Calculated properties

formula  symmetry  case  theory  atomic volume [A^3/atom]  observed
Co$_3$Cu$_5$  P4/nmm  -  r2SCAN  11.2  -
Ti3AlP4  R-3m  -  r2SCAN+rVV10  15.7  -
Nb$_2$VO$_7$  P4/mmm  -  r2SCAN+U+rVV10  12.6  -
Zr$_7$O$_{10}$(NO)F$_9$  P3c1  -  HSE06  13.7  -
La$_2$Mg$_2$Te$_5$  P$\bar{4}$m2  -  r2SCAN+rVV10  34.7  -
Cr$_5$B$_3$  I4/mcm  -  r2SCAN  9.0  volume 9.91 Å³/atom (diffraction)
PtIn$_2$Te$_5$  R$\bar{3}$m  -  r2SCAN+rVV10  28.3  -
VCrH$_4$  P4/mmm  -  r2SCAN  6.4  -
ZnAl$_2$S$_4$  R32  -  r2SCAN  27.2  ZnAl2S4 (Fd-3m): volume 17.88 Å³/atom (diffraction)
La$_2$Tc$_3$O$_9$  C2/c  -  HSE06  12.9  -
Y$_3$HfN$_4$  Cmmm  -  r2SCAN  13.7  -
Rh$_2$GeS$_5$  P$\bar{1}$  -  r2SCAN+rVV10  18.5  -
RuSF$_2$  P2$_1$  -  r2SCAN+rVV10  14.1  -
MgSn$_5$N$_4$  P2/m  -  r2SCAN+rVV10  17.4  -
Rb$_2$CuVO$_4$  Pnma  -  r2SCAN  18.7  -
Ni9Sn  P4/m  -  r2SCAN  11.4  -
ordered Mo$_5$Ge$_{0.4}$Si$_{1.6}$  I4$_1$/amd  without spin polarization  r2SCAN  14.6  -
Cr$_7$Ge  P$\bar{4}$m2  -  r2SCAN  13.1  -
CaY2Ag2O5  Pmmn  -  r2SCAN  14.7  -
Fe$_{23}$O$_{33}$  C2/m  -  r2SCAN+U  11.9  -
ZrTa$_2$Ge$_3$  Pnma  -  r2SCAN  17.2  -
BaLaMnF$_7$  P$\bar{1}$  -  r2SCAN+U  15.2  -
Bi$_2$S$_5$  P$\bar{1}$  -  r2SCAN+rVV10  25.5  -
Ta$_4$Si$_3$  Pnma  -  r2SCAN  15.6  -